First-principles data

Ge4IrRh (P4/mmm, tetragonal) (on the lattice of IrRhSn4) was studied in SCAN, where its calculated band gap equals 0.00 eV.
Within PET-OMat-S (machine-learned potential), AsIn4NP2 (P-4m2, tetragonal) (Pmm2 order with 57% unlike pairs) (remark: doubtful: a label or description may not fit the structure that was computed) is found to have an energy relative to the Pmm2 order with 29% unlike pairs of -1.657 meV/atom.
Au2Ag2Ga (P4/mbm) (-3% uniaxial strain along [110], other dimensions held) was studied in PBEsol (remark: doubtful), where its energy relative to the unstrained cell equals 9.757 meV/atom.
Within MACE-MPA-0 (machine-learned potential), Re3ZrS4Te4 (R3m) is found to have a volume of 23.2 Å³ per atom.
Within HSE06, Al2LuMg3N3O3 (C2/m, monoclinic) is found to have a calculated band gap of 3.87 eV.
NaPdSr3 (I4mm, tetragonal) was studied in PET-MAD-S 1.6 (machine-learned potential), where its volume equals 42.9 Å³ per atom.
Within PET-OMAD-S (machine-learned potential), TiSSe (I212121) is found to have a formation energy of -0.92 eV per atom.
Zn3SeTe2 (C222) (-0.75% biaxial strain in the (001) plane) was studied in GLLB-SC, where its electron effective mass equals 0.07 electron masses.
Within MACE-MPA-0 (machine-learned potential), Ge3Si6Sn (R3m, rhombohedral) is found to have a volume of 22.6 Å³ per atom.
Ca2O8STe (P-4m2, tetragonal) was studied in HSE06, where its density equals 1.772 g/cm³, its mean distance to the nearest neighbour equals 1.719 Å, its lattice constant a equals 6.239 Å, its lattice constant c equals 8.856 Å and its mean distance from the Ca site to its 4 nearest neighbours equals 2.206 Å.
Within r2SCAN, Co5Cu3 (R-3m, rhombohedral) (remark: doubtful: it includes the strain energy of another functional's geometry) is found to have a formation energy of 0.12 eV per atom.
Within PBE0, MgPb3S4 (Cmmm, orthorhombic) is found to have an onset of strong absorption (10 per μm) of 2.800 eV, a reflectance at 589 nm of 30.73 %, a refractive index at 589 nm of 3.479, an extinction coefficient at 589 nm of 0.164, a refractive index at 193 nm of 1.163 and an extinction coefficient at 193 nm of 2.451.
Within PBEsol, Hg2PbS6Zn3 (P1, triclinic) is found to have an elastic Debye temperature of 188.6 K.
CGeSi (I41md, tetragonal) was studied in HSE12, where its calculated band gap equals 0.00 eV.
scheelite-type BaO4W (I41/a, tetragonal) (started as I41/a) was studied in r2SCAN, where its formation energy equals -2.88 eV per atom. In experiments on BaO4W (I41/a), the formation enthalpy is -402 kcal/mol (298 K).
AlPdSn (R3m, rhombohedral) was studied in r2SCAN, where its density equals 7.515 g/cm³, its mean distance to the nearest neighbour equals 2.645 Å, its lattice constant a equals 3.182 Å, its lattice constant c equals 19.06 Å and its mean distance from the Al site to its 3 nearest neighbours equals 2.534 Å.
BrCrI2 (Amm2, orthorhombic) was studied in optPBE-vdW (remark: not the ground state; doubtful), where its electron effective mass equals 0.88 electron masses.
F5GaSn (Immm, orthorhombic) was studied in r2SCAN, where its formation energy equals -2.63 eV per atom.
Within PBEsol, CsPo (Pbam, orthorhombic) (+3% biaxial strain in the (001) plane) is found to have a volume of 46.4 Å³ per atom.
Within MACE-MPA-0 (machine-learned potential), AlB2-type B2W (P6/mmm, hexagonal) is found to have a volume of 8.8 Å³ per atom. Measurements on B2W (P6/mmm) find a volume of 8.03 Å³/atom (diffraction).
NZr2 (I41/amd, tetragonal) was studied in r2SCAN, where its volume equals 16.4 Å³ per atom.
Within mBJ, theta-Al2O3 (C2/m) (+1.2% uniaxial strain along [100]) is found to have a hole mass (harmonic mean over directions) of 4.118 m_e.
Within HSE06, CrPtPd6 (P4/mmm) is found to have a volume of 14.9 Å³ per atom.
CuF6Sr2 (Cmce, orthorhombic) was studied in PBEsol, where its volume equals 14.8 Å³ per atom. Measurements on it find a volume of 14.88 Å³/atom (diffraction).